First-principles data

| formula | symmetry | system | measured | theory | remark | result |
|---|---|---|---|---|---|---|
| In2O3 | Pnma | - | In2O3 (Ia-3): band gap = 2.7 eV | HSE06@PBE | - | computed smallest direct gap 1.537 eV |
| Al2 Fe1 La3 O9 | P-3m1, trigonal | under +1.8% shear between [1-100] and [11-20] | - | PBE | - | maximum spin magnetic moment on a single atom 3.955 Bohr magnetons; strain energy 1.288 meV/atom; shear component of the stress tensor 1.997 GPa |
| O6 Pb1 Sr1 Ti2 | P4/mmm, tetragonal | - | - | r2SCAN+rVV10 | doubtful | conduction-band effective mass 0.66 m_e |
| Ga2 Mg1 P2 | R-3m, rhombohedral | in the MgGa2As2 lattice | - | PBE | without LO-TO splitting | highest-frequency Γ mode without LO–TO splitting 271 1/cm |
| Ag2 Pd1 Sn1 | F-43m, cubic | in the Ag2NiSn lattice | - | optB88-vdW | - | computed energy band gap 0.00 eV |
| BaSrTi2O6 | P4/mmm | +1.5% biaxial strain in the (001) plane, other dimensions held | - | PET-OMat-S (machine-learned potential) | - | strain energy 6.636 meV/atom; mean biaxial stress (tension positive) 5.355 GPa |
| ordered In1.5Al1.5N2Sb | P3m1, trigonal | - | - | LDA | - | density of electronic states g(E) within roughly 0.4 eV on either side of the Fermi level 0.201 states/eV per atom |
| GeSiO4 | Cmmm | - | - | r2SCAN | - | volume per atom 8.5 Å³ per atom |
| LuSmTe2 | R-3m | - | - | PET-OMat-S (machine-learned potential) | - | VRH shear modulus G 22.26 GPa; E_VRH 59.54 GPa; elastic stiffness c11 88.77 GPa; elastic stiffness c12 36.45 GPa; elastic stiffness c13 56.35 GPa; elastic stiffness c33 74.49 GPa |
| antifluorite Mg2Ge | Fm-3m | - | band gap = 0.57 eV (CaF2 type, indirect, optical) | PBEsol+D3(BJ)+SOC | - | computed energy band gap 0.00 eV |
| Cd2 S3 Zn1 | I-4m2, tetragonal | under biaxial strain of +3% in the (001) plane | - | HSE06@PBE | - | computed smallest direct gap 2.114 eV |
| ordered PbHf0.5Ti0.5O3 | P4/mmm, tetragonal | - | - | PBE | doubtful | conduction-band effective mass 0.78 m_e |
| ordered Hg0.5Zn0.5Te | P-4m2, tetragonal | - | - | PBE+D3(BJ) | - | volume per atom 32.0 Å³ per atom |
| 1T-TiSSe | - | - | - | optB88-vdW | - | incompressibility 39 GPa |
| ordered Sn0.5Ge0.25Si0.25O2 | P2/m, monoclinic | under biaxial strain of +3% in the (001) plane | - | PBE | - | computed energy band gap 1.21 eV |
| ordered W0.5Mo0.5O3 | Pmm2, orthorhombic | under biaxial strain of -1% in the (010) plane | - | PBEsol | - | strain energy 3.831 meV/atom; mean biaxial stress (tension positive) -4.125 GPa |
| ordered Si0.5Ge0.5 | Imm2, orthorhombic | - | - | SevenNet-0 (machine-learned potential) | - | Debye characteristic temperature from elastic data 348.0 K |
| Ga5 N6 Sc1 | Cm, monoclinic | - | - | PET-MAD-S 1.6 (machine-learned potential) | - | incompressibility 177 GPa |
| As4 Ga1 Sc3 | P3m1, trigonal | - | - | r2SCAN | - | elastic stiffness c44 22.32 GPa; Hill-averaged Poisson ratio 0.394 |
| Hf4VTa5Si6 | P3 | - | - | PBEsol | - | ΔEf -0.66 eV/atom |
| ScGaO3 | I4/mcm | on the lattice of ScAlO3 | - | PBEsol | - | computed energy band gap 2.52 eV |
| Al1 B3 N2 P2 | P3m1, trigonal | under an applied pressure of 1 GPa | - | PBE | - | a-axis lattice constant 2.720 Å; c lattice constant 12.51 Å; mass density 3.094 g/cm^3; mean nearest-neighbour distance 1.742 Å |
| TiBiO3 | Pm-3m | - | - | LDA | - | volume per atom 11.9 Å³ per atom |
| Si3Ge3N8 | P-6 | - | - | r2SCAN | - | conduction-band effective mass 0.36 m_e |
| MgO | P63/mmc | - | - | PET-OMAD-S (machine-learned potential) | - | relative energy E_rel (reference: P42/mnm structure) 424.7 meV/atom |
| rutile SnO2 | - | - | highest zone-centre phonon = 779.2 cm⁻¹ (rutile, powder, Raman) | PBEsol | without LO-TO splitting | highest-frequency Γ mode without LO–TO splitting 733 1/cm |
| B2 Pb1 S7 Sc2 | R32, rhombohedral | - | - | r2SCAN | - | orientationally averaged effective hole mass (harmonic average) 1.395 m_e |
| Pd2 Si1 | Fm-3m, cubic | under biaxial strain of +1.5% in the (001) plane | - | BLYP | without LO-TO splitting | highest-frequency Γ mode without LO–TO splitting 261 1/cm |
| Li2 Nb1 O8 V3 | R-3m, rhombohedral | - | - | revPBE | doubtful: it includes the strain energy of another functional's geometry | ΔEf -2.31 eV/atom |
| ordered GeSe0.75S0.25 | P-1, triclinic | - | - | LDA | - | ΔEf -0.26 eV/atom |
| Mg1 S3 Zn2 | Cm, monoclinic | Cm-type ordering | - | r2SCAN | - | ΔE vs. Imm2 order 3.144 meV/atom |
| MnPtNi6 | P4/mmm | - | - | PBEsol | - | density of electronic states g(E) within roughly 0.2 eV on either side of the Fermi level 1.542 states/eV per atom; spin polarization near the Fermi level -32.06 %; maximum spin magnetic moment on a single atom 3.000 Bohr magnetons |